Simulation summary

Formula, Space group, Case, Functional, Computed direct band gap [eV], experiment
Ge2SeTe, -, "2D form, in-plane uniaxial ε = -2%, ⊥ shortest lattice translation", PBE0@PBE, 1.670, -
sodium hexafluoroarsenate(V), "Fm-3m, cubic", at the lattice parameters of NaSbF6, GLLB-SC, 8.806, -
yttrium thiophosphate, "I-4, tetragonal", -, DFT-LDA, 2.122, -
high quartz (silicon(IV) oxide), -, +4.5% shear deformation between [11-20] and [1-100], r2SCAN+D4, 6.285, "unstrained SiO2 (P42/mnm): optical gap 8.75 eV (single crystal, 290 K, optical absorption threshold)"
magnesium zinc oxide (Mg3ZnO4), "Pm-3m, cubic", -, PBE0, 5.656, -
barium zirconium tin oxide (Ba2ZrSnO6), "P4/mmm, tetragonal", "at 8 GPa, starting from the Amm2 structure", GGA-PBE, 4.242, "BaZr0.5Sn0.5O3 (alloy, Pm-3m) at ambient pressure: band gap 4.2 eV (UV-vis diffuse reflectance at room temperature)"
Sc2TiSiO7, "Cm, monoclinic", -, r2SCANh, 5.512, -
sodium tetrachloroindate, "R-3m, rhombohedral", -, HSE06@PBE, 3.642, -
SiGe3, "P6_3mc, hexagonal", -, PBE0, 1.390, -
germanium(II) sulfide, -, "2D form, biaxial strain ε∥ = +1.2%", PBE0@PBE, 3.265, -
Ta2O5, Pbam, -, HSE06@PBE, 4.864, "Ta2O5 (Amm2): band gap 4.0 eV (powder, diffuse reflectance)"
lanthanum orthoniobate, "P-4m2, tetragonal", -, GW (G₀W₀@PBE), 2.938, "LaNbO4 (C2/c): optical gap 4.35 eV (from a fit that allows for excitons, at an unstated temperature, by diffuse reflectance, on a powder)"
Ge2ZrTiO6, "Pmm2, orthorhombic", -, PBE+U, 2.336, -
RbPb2PBr2, "P-6m2, hexagonal", -1% isotropic strain within the (0001) plane, RPBE, 0.460, -
scandium indium nitride (Sc7InN8), "P2/m, monoclinic", at a pressure of 3 GPa, GGA-PBE, 0.382, -
potassium lanthanum tin oxide (KLaSn2O6), "Amm2, orthorhombic", at a pressure of 4 GPa, PBE0, 4.246, -
Ge2Si3C5, "P3m1, trigonal", -3% isotropic strain within the (0001) plane, GGA-PBEsol, 3.019, -
potassium gold arsenide (K2AuAs), "Cmcm, orthorhombic", "+2% biaxial strain parallel to (001), zero out-of-plane strain", GLLB-SC, 2.410, -
silver fluoborate, "Cmcm, orthorhombic", -, RPBE, 3.447, -
ScTaO4, P-4m2, on the lattice of YTaO4, HSE, 4.080, -
Al2TeSe, -, sheet, HSE, 2.607, -
SnGe3Se4, "Pm, monoclinic", "uniaxial ε_[100] = +2%, ε⊥ = 0", HSE06@PBE, 1.417, -
rock-salt AgCl, Fm-3m, at 4 GPa, r2SCAN+D3(BJ), 3.849, "AgCl (Fm-3m) at ambient pressure: smallest direct gap 5.1 eV (roughly, at an unstated temperature, from the absorption edge)"
paraelectric lithium metaniobate, "R-3c, rhombohedral", at a pressure of 8 GPa, GLLB-SC, 5.180, "LiNbO3 (R3c) at ambient pressure: smallest direct gap 4.0 eV (single crystal, 298 K, direct transition)"
indium aluminum phosphide (In2AlP3), "P3m1, trigonal", -, GGA-PBEsol, 1.166, -
aluminum indium nitride (AlInN2), "P-4m2, tetragonal", at the lattice parameters of ScInN2, PBE0, 1.964, "Al0.5In0.5N (alloy, wurtzite, P63mc): optical gap 2.56 eV (film, sputtered on sapphire, degenerate n-type 10^20-10^21 cm-3, Burstein-Moss shifted)"
InGa3P3Sb, "Pmm2, orthorhombic", uniaxial strain ε = +1.2% along [100], r²SCAN, 0.268, -
beryllium cadmium mercury telluride (BeCd2HgTe4), "Pm, monoclinic", -, AM05, 0.674, -
B2NP, "Cm, monoclinic", "+1.5% biaxial strain parallel to (001), zero out-of-plane strain", HSE06@PBE, 1.975, -
In5AlAs4P2, Pmm2, -, HSE, 0.988, -
lead zirconate titanate 50/50, "Pmm2, orthorhombic", +1% isotropic strain within the (010) plane, LDA+U, 2.519, -
Y2O2Se, I4/mmm, at 6 GPa, WC, 2.542, -